Computed values

orthorhombic Pt3Cd3Ga2 (Pmm2, No. 25) (-0.8% uniaxial deformation along [001]) was studied in DFT (PBE) (remark: doubtful), where its lattice constant c equals 4.826 Å.
Within PET-OMat-S (machine-learned potential), Cd5SSe2Te2 (R3m) is found to have a lowest optical phonon at the zone centre (negative if imaginary) of -75.34 cm⁻¹.
Within DFT-LDA, orthorhombic InGa2Al2P5 (Imm2, No. 44) (ε_biax = -2.4% in the (010) plane) is found to have a hole mass (harmonic mean over directions) of 0.268 m_e, an energy relative to the unstrained cell of 13.37 meV/atom and a mean in-plane stress, positive in tension of -4.278 GPa.
Within DFT (PBE), rhombohedral Co3PdGeSi3 (R3, No. 146) (-1.2% uniaxial deformation along [0001]) is found to have a density of states within about 0.2 eV of the Fermi level of 0.437 states/eV per atom, an energy relative to the unstrained cell of 1.185 meV/atom and a uniaxial stress, positive in tension of -2.574 GPa.
NaMnSi2O6 (C2/c) was studied in PBE+U, where its net magnetic moment equals 0.40 μB/atom.
When Dy3CoGaS7 (P63) is measured, a = 9.531 Å (powder XRD). Dy3CoGaS7 (P63) was studied in DFT (PBE), where its lattice constant a equals 9.520 Å and its lattice constant c equals 6.172 Å.
trigonal ordered Cd0.5Hg0.5Te (P3m1, No. 156) (ε_biax = -1% in the (0001) plane) was studied in PET-OMat-S+D3(BJ) (machine-learned potential), where its energy relative to the unstrained cell equals 1.472 meV/atom and its mean in-plane stress, positive in tension equals -0.694 GPa.
A sheet of TaMoS4 was studied in WC, where its density of states within about 0.2 eV of the Fermi level equals 0.437 states/eV per atom.
θ-aluminium oxide (-2.4% uniaxial deformation along [001]) was studied in rigid-ion Morse (force field), where its energy relative to the unstrained cell equals 3.922 meV/atom and its uniaxial stress, positive in tension equals -5.960 GPa.
monoclinic InAlO3 (Cm, No. 8) (ε_biax = +0.8% in the (010) plane) was studied in DFT (PBEsol), where its volume equals 11.2 Å³/atom.
cubic ordered Na0.5Rb0.5Au (Fm-3m, No. 225) was studied in DFT (PBEsol), where its formation energy equals 0.06 eV/atom.
hexagonal MoReSe4 (P-6m2, No. 187) was studied in PET-OMat-S (machine-learned potential) (remark: doubtful: it includes the strain energy of another functional's geometry), where its formation energy equals -0.37 eV/atom.